Crystal	Space group	System	experiment	Functional	Remark	Result
BeAg2TiS4	I-42m	-3% uniaxial strain along [100]	-	PET-OMat-S (machine-learned potential)	-	ΔE vs. the undeformed cell 2.105 meV/atom; stress along the uniaxial loading direction (positive for tension) -1.094 GPa
Sn3Ge4C3	#8	-	-	DFT-PBEsol	doubtful: the k-mesh, or the interpolation on it, may be too coarse	DOS near E_F (about ±0.4 eV) 0.232 states/eV per atom
NiCu3	Pmmm	-	-	DFT-PBEsol	without LO-TO splitting	maximum zone-center phonon frequency (no LO-TO splitting) 275 cm^-1
CaSr2	#139	-	-	DFT-PBEsol	-	bulk resistivity at room temperature 29.0 micro-ohm cm
Sn2Pt2S7Te	Cm	-	-	SCAN+rVV10	-	electron effective mass m* 0.40 m_e
Cu4Si	#87	+2.25% uniaxial strain along [001]	-	DFT-PBEsol	-	lowest q = 0 optical phonon frequency ν_opt (minus sign if imaginary) 132.7 cm^-1
TiHfS4	#164	+3.6% biaxial strain in the (0001) plane	-	HSE06+D3(BJ)	-	calculated minimum direct band gap 1.092 eV
CdGa2O4	P-42m	+2.4% biaxial strain in the (001) plane	unstrained CdGa2O4 (Fd-3m): band gap 3.5 eV (powder, diffuse reflectance)	hybrid DFT (HSE06)	-	calculated band gap 3.08 eV
PtNi2B3	#12	-	-	DFT (r2SCAN)	-	DOS near E_F (about ±0.4 eV) 0.233 states/eV per atom; Γ-point frequency of the computational cell's topmost phonon branch 771.9 cm^-1; excess enthalpy over a mechanical mixture of R-3m PtB and R-3m NiB -13.88 meV/atom
ZrTi2N	Cmmm	-	-	hybrid DFT (HSE06)	-	volume per atom 15.0 Å³ per atom
ZrPtPdZn	F-43m	-	-	DFT (LDA)	-	DOS near E_F (about ±0.2 eV) 0.579 states/eV per atom; mean carrier speed at the Fermi energy 4.912 10⁵ m/s
SnPbS4	P21/c	-	-	hybrid DFT (HSE06)	-	calculated band gap 0.75 eV
Ga3PtMg	#107	-	-	DFT-PBEsol	-	volume per atom 17.5 Å³ per atom
CoSe	P63/mmc	-	volume 15.12 Å³/atom (diffraction)	DFT-PBEsol	-	volume per atom 13.9 Å³ per atom
InAu2PdSb	#156	-	-	HISS	doubtful: it relaxed to a cell whose proportions differ from the given one's by over 8%	lowest q = 0 optical phonon frequency ν_opt (minus sign if imaginary) 45.03 cm^-1
Hg4STe3	#160	on the lattice of Cd4STe3	-	r2SCAN+SOC	-	calculated band gap 0.00 eV